* ordered CdSe0.5Te0.5 (space group P3m1, trigonal), (0001) in-plane biaxial strain of +3%: bond-order (force field) mean atomic volume 32 Å^3/atom
* AlBi2FeO6 (space group R3, rhombohedral): PBEsol magnetic moment per atom 0.5 μ_B/atom
* B2 MgAg (space group Pm-3m), +1.5% biaxial strain in the (111) plane, other dimensions held: SevenNet-0 (machine-learned potential) (remark: without LO-TO splitting) maximum zone-center phonon frequency (no LO-TO splitting) 171 cm-1
* PdCoOS (space group R3m, rhombohedral), +2.4% [0001] uniaxial strain: PBEsol mean atomic volume 13 Å^3/atom
* PtPd3Si4 (space group Pm), +2.4% biaxial strain in the (010) plane: r2SCAN first-shell Si bond distance (max.) 2.805 Å, (010) out-of-plane strain -3.293 %
* ordered GaAs0.8Sb0.2 (space group Cm, monoclinic), +3% [010] uniaxial strain: GFN1-xTB (tight binding) mean atomic volume 25 Å^3/atom
* Cs2LiLaF6 (space group Fm-3m): SevenNet-0 (machine-learned potential) mean atomic volume 19 Å^3/atom
* bismuth trisulfide (Bi2S3), freestanding sheet, constrained to the Bi2Se3 lattice: r2SCAN VBM depth below vacuum 6.8 eV
* Hg5S4Te (space group I-4m2), +2% biaxial strain in the (100) plane: PBEsol strain energy Es 5.341 meV per atom, mean biaxial stress (tension positive) 1.607 GPa
* CaCuOS (space group Pmmm): PBE+D4 (remark: doubtful) DOS within ~0.2 eV of EF 0.231 states/eV per atom
* niobium(IV) selenide (NbSe2), freestanding sheet, uniaxial Δa/a0 = -1%, with a the shortest lattice vector: GFN1-xTB (tight binding) DOS within ~0.2 eV of EF 1.607 states/eV per atom, strain energy Es 0.107 meV per atom, uniaxial membrane stress (negative in compression) -0.016 N/m
* In2GaNAs2 (space group Imm2, orthorhombic): PBEsol mean atomic volume 22 Å^3/atom
* cubic caesium manganese fluoride (space group Pm-3m, cubic): r2SCAN (remark: not the ground state) largest on-site spin moment 4.637 μ_B; vs experimental value: ordered moment 4.77 μB (for Mn, 10 K, neutron powder diffraction)
* CoCu (space group P-6m2, hexagonal), +0.8% [11-20] uniaxial strain: PBEsol mean atomic volume 11 Å^3/atom
* HfZr2NbO8 (space group P-4m2): SevenNet-0 (machine-learned potential) mean atomic volume 11 Å^3/atom
* 8H-carborundum (space group P63mc, hexagonal), starting from the P63mc structure: r2SCAN C33 578.7 GPa, C44 176.9 GPa, Voigt-Reuss-Hill Poisson ratio ν_VRH 0.154, empirically predicted hardness HV 30.86 GPa, polycrystalline P-wave velocity 12.45 km s⁻¹, transverse elastic wave velocity in the polycrystal 7.961 km s⁻¹; vs experimental value: SiC (6H, 15R and 3C mixture): Poisson's ratio 0.165 (ceramic, commercial pressure-densified SiC-N, mixed polytypes, ultrasonic pulse-echo); SiC (phase not stated): Knoop hardness 2480 kgf/mm², or 24.32 GPa (nominal value), longitudinal speed of sound 11400 m/s (ceramic, sintered plate, average of nine points, ultrasonic pulse-echo), transverse speed of sound 7.74 km/s (ceramic, SiC-B grade, density 3.23 g/cm3)
* Ba3SrTa2O9 (space group P63/mmc, hexagonal), (10-10) in-plane biaxial strain of -1.6%: PET-OMAD-S+D3(BJ) (machine-learned potential) mean atomic volume 16 Å^3/atom; vs experimental value: unstrained Ba3SrTa2O9 (P63/mmc): volume 16.34 Å³/atom (diffraction)
* AgCu3InBi (space group P-6m2, hexagonal): PBE enthalpy of formation 0.3 eV/atom
* InAlZnO4 (space group R3m, rhombohedral): PBE cell length a 3.292 Å, lattice constant c 25.92 Å, calculated density 5.552 g/cm3, ⟨dNN⟩ 1.968 Å
* ZrMoO5 (space group Pm, monoclinic), (010) in-plane biaxial strain of -1%: revPBE hole effective mass (harmonic mean over directions) 1.926 m_0, strain energy Es 2.530 meV per atom, mean biaxial stress (tension positive) -2.938 GPa
* MoSSe, freestanding sheet: GFN1-xTB (tight binding) theoretical electronic band gap 1.2 eV
* InYAl2N4 (space group Pm): PBE0@PBE theoretical direct band gap 3.335 eV
* GeBi2Te4, freestanding sheet: vdW-DF VBM depth below vacuum 5.2 eV
* MnFeCo3Pd3 (space group Pmmm, orthorhombic), +4.5% [100]/[001] shear strain: LDA ⟨dNN⟩ 2.475 Å, minimum distance from Pd to its nearest neighbors 2.471 Å, first-shell Pd bond distance (max.) 2.704 Å
* B20 iron monosilicide: PBEsol mean atomic volume 11 Å^3/atom
* Au2CuSn (space group P-6m2, hexagonal): rSCAN DOS within ~0.2 eV of EF 0.332 states/eV per atom, average vF 9.850 10⁵ m/s
* tellurium (Te) (space group C2/m, monoclinic): PBEsol (remark: doubtful: it includes the strain energy of another functional's geometry) E − E(P3121) 22.39 meV per atom
* SrAl2HfO6 (space group P4/mmm, tetragonal): PBEsol cell length a 3.671 Å, lattice constant c 7.358 Å, calculated density 6.967 g/cm3, ⟨dNN⟩ 1.972 Å
* Li3AgCr2O6 (space group C2/m): PBE+U mean atomic volume 10 Å^3/atom
* Mn2SeTe (space group R3m): MACE-MPA-0 (machine-learned potential) (remark: not the ground state) B0 38 GPa
* Cu6S4SeTe (space group P3m1, trigonal): PBEsol mean atomic volume 18 Å^3/atom
* rutile iridium(IV) oxide, (001) in-plane biaxial strain of +0.75%: PBEsol mean atomic volume 11 Å^3/atom; vs experimental value: unstrained IrO2 (P42/mnm): volume 10.68 Å³/atom (diffraction)